Computed values

1. Al2SbBr (P-6m2): DFT-LDA density of states within about 0.2 eV of the Fermi energy 0.219 states/eV per atom
2. trigonal ZnCdS$_{2}$ (P3m1, no. 156): GGA-PBEsol cell volume per atom 21.9 Å^3/atom
3. orthorhombic ReNb$_{2}$WS$_{8}$ (Pmm2, no. 25), -1% biaxial strain in the (001) plane: rev-vdW-DF2 density of states within about 0.4 eV of the Fermi energy 0.281 states/eV per atom, strain energy per atom 1.903 meV per atom, average in-plane normal stress (+ tensile, − compressive) -1.461 GPa
4. wurtzite GaP (P63mc): GW (G0W0@PBE) computed bandgap energy 2.12 eV; vs experiment: GaP (P63mc): band gap 2.19 eV (nanostructure, film, 10 K, photoluminescence excitation)
5. NbWAsP3 (Cm), +2.4% biaxial strain in the (001) plane, other dimensions held: GGA-PBEsol density of states within about 0.2 eV of the Fermi energy 0.455 states/eV per atom, strain energy per atom 20.51 meV per atom, average in-plane normal stress (+ tensile, − compressive) 8.438 GPa
6. monoclinic TiZrO$_{4}$ (C2/m, no. 12), +0.8% uniaxial strain along [010]: GGA-PBEsol computed minimum direct energy gap 3.367 eV; vs experiment: unstrained TiZrO4 (alloy, Pbcn): band gap 3.65 eV (diffuse reflectance at room temperature)
7. In2Bi (P6/mmm): SevenNet-0 (machine-learned potential) cell volume per atom 29.4 Å^3/atom
8. trigonal Ga$_{2}$NAs (P3m1, no. 156): DFT-LDA density of states within about 0.4 eV of the Fermi energy 0.115 states/eV per atom